Calculated properties

formula, space group, system, method, remark, result, measured
Ti2AlC, #160, "substitutional vanadium impurity at the Ti site (site 1 of 2), 1-in-14 replacement", LDA, -, DOS within ~0.4 eV of EF 0.456 states/eV per atom, -
Al2S2Se, #12, "2D form, 2-layer slab", rVV10, doubtful, effective mass of electrons 0.91 m₀, -
ordered Hf0.5Ti0.5Ir2Ga, #65, -, PET-OMat-S (machine-learned potential), -, G_Hill 86.41 GPa; VRH Young's modulus 229.1 GPa; frequency of the highest optical mode at Γ in the computed cell 273.3 cm-1; enthalpy of mixing ΔH_mix from the I4/mmm end members TiIr2Ga and HfIr2Ga 6.582 meV/atom; Poisson's ratio from the Hill-averaged bulk and shear moduli 0.326; polycrystalline longitudinal sound velocity 4.652 km s⁻¹, -
AgNiO2, -, "(100) film, about 10 Å thick (on the ordered crystal's own axes), with S for the outermost O", HISS, -, net magnetic moment μ 0.2 Bohr magnetons per atom, -
PdCu2Sn2, #187, "substitutional Zn impurity at the Pd site, 1-in-6 replacement", HSE06, doubtful: it includes the strain energy of another functional's geometry, ΔE_sub 2.2 eV, -
(100) ordered Cd0.8Hg0.2Te surface, #119, 6.9 Å thick layer, PBEsol, -, surface energy 0.3 J m-2, -
Zr3Sn, #221, -, r2SCAN, -, V/N 22 Å³/atom, Zr3Sn (Pm-3n): volume 22.31 Å³/atom (diffraction)
ordered WS1.5Te0.5, #10, "2D form, 3-layer slab", HSE06+D3, -, calculated minimum direct band gap 1.897 eV; reciprocal of the direction-averaged inverse hole effective mass 0.800 m₀, -
SrHfO3, #63, "substitutional Ce impurity at the Sr site (4-fold site), 1-in-8 replacement", HSE06, doubtful, calculated largest gap near EF 3.784 eV; total spin moment per cell 1.25 Bohr magnetons; largest atomic spin magnetic moment 1.023 Bohr magnetons, "undoped SrHfO3 (cubic perovskite, Pm-3m): band gap 6.1 eV"
Ga4Al2P5As, #156, "neutral Ga vacancy (site 2 of 4), 36-atom simulation cell", PBEsol+SOC, -, largest atomic spin magnetic moment 0.248 Bohr magnetons; largest magnitude of the atomic orbital moment μL 0.000 Bohr magnetons, -
(100) Ti4NbGa3 surface, #139, 6.5 Å thick layer, r2SCAN, -, average nearest-neighbour interatomic distance 2.671 Å; vertical distance between the film's topmost and bottommost nuclei 4.992 Å; minimum interatomic distance 2.610 Å, -
GeS2, #43, "substitutional Co impurity at the Ge site (site 1 of 2), 1-in-12 replacement", r2SCAN, -, cell parameter a 11.81 Å; lattice parameter b 22.77 Å; lattice parameter c 7.016 Å; average distance from the impurity site to the 4 nearest atoms 2.163 Å; volumetric strain based on volume per atom -6.259 %, -